Computed values

When a 2D slab of Bi2 S1 Te2 (strained +2% along both in-plane axes) is calculated with DFT (PBEsol), the CBM depth below vacuum is 4.7 eV.
When As1 Cl2 K1 Mo1 [P-6m2] is calculated with DFT (LDA) (remark: doubtful: it includes the strain energy of another functional's geometry), the ΔEf is -0.9 eV atom⁻¹.
We ran DFT (PBEsol) on ordered Hf0.5Ti0.5Si [P2_1/m] (biaxially strained by +3% in the (100) plane, cell otherwise fixed) and found that its calculated band gap is 0.0 eV.
We ran DFT (PBEsol) on GaAl2 [C2/c] (at 16 GPa) and found that its volume per atom is 14 Å3/atom.
When TiTaPtZn [P4mm] is calculated with DFT (PBEsol), the volume per atom is 16 Å3/atom.
We ran hybrid DFT (HSE06) on As1 B2 Sb1 [P-4m2] and found that its calculated direct gap Eg,dir is 1.505 eV.
Experiment gives NbO2 (I41/a) a volume of 11.72 Å³/atom (diffraction). When NbO2 [Pa-3] is calculated with DFT (r2SCAN), the volume per atom is 11 Å3/atom.
We ran DFT (PBE) on Ga1 N3 Y2 [I4/mmm] and found that its calculated direct gap Eg,dir is 0.867 eV.
In experiments on unstrained As1 B1 (zincblende, F-43m), the band gap is 1.82 eV. When As1 B1 [P6_3mc] (fixed BP cell) is calculated with HSE06@PBE, the calculated band gap is 1.2 eV.
We ran PBE+D3(BJ) on Cd1 Cl2 [R-3m] (biaxial ε∥ = +1%, (0001) plane) and found that its total energy per atom referenced to zero strain is 0.995 meV/atom and its mean in-plane stress σ∥ (positive = tensile) is 0.628 GPa.
When LiNbO2 [P63/mmc] (at 1.5 GPa) is calculated with DFT (PBE), the electron effective mass m* is 1.71 m_e.
We ran DFT (r2SCAN) on Al1 Co3 [P-3m1] and found that its electronic density of states near the Fermi level (within about 0.4 eV) is 0.758 states/eV per atom and its maximum local spin moment is 2.047 μB.
We ran DFT (PBE) on Ni (non-spin-polarized) (remark: doubtful) and found that its electronic density of states near the Fermi level (within about 0.4 eV) is 2.107 states/eV per atom.
We ran PBE0@PBE on a 2D slab of ordered Hf0.5Zr0.5S2 and found that its CBM depth below vacuum is 4.4 eV.
When CdCuH2F2 [Cmmm] is calculated with rev-vdW-DF2, the volume per atom is 11 Å3/atom.
When Co3 Ir1 Si4 [R3] is calculated with SevenNet-0 (machine-learned potential), the ΔEf is -0.6 eV atom⁻¹.
We ran EAM (force field) on Au1 Ni7 [Fm-3m] (remark: without LO-TO splitting) and found that its ω_max(Γ) is 290 cm-1.
When La1 O6 Rb1 Sn2 [P4/mmm] (biaxial ε∥ = -0.75%, (100) plane) is calculated with DFT (PBEsol), the electron effective mass m* is 0.21 m_e.
We ran rSCAN on Ca1 Ho1 Pd2 [Fm-3m] (remark: not the ground state) and found that its magnetic moment is 0.9 Bohr magnetons per atom.
When Bi2 Hg3 [Pn-3m] is calculated with PET-MAD-S 1.6 (machine-learned potential), the ΔEf is 0.3 eV atom⁻¹.
We ran DFT (PBE) on Bi1 Mn6 Sn1 [P-6m2] (biaxial ε∥ = -2%, (11-20) plane) and found that its magnetic moment is 1.3 Bohr magnetons per atom.
When ordered Ge0.25Sn0.25Si0.5O2 [P3] is calculated with rigid-ion Morse (force field), the volume per atom is 19 Å3/atom.
We ran SevenNet-l3i5 (machine-learned potential) on Co1 Cr2 Ga1 [Fm-3m] (under 3 GPa) and found that its volume per atom is 12 Å3/atom.
When N2 Ta1 V1 [P-3m1] is calculated with DFT (PBE), the frequency of the lowest Γ-point optical mode (negative values denote imaginary frequencies) is 205.8 cm-1.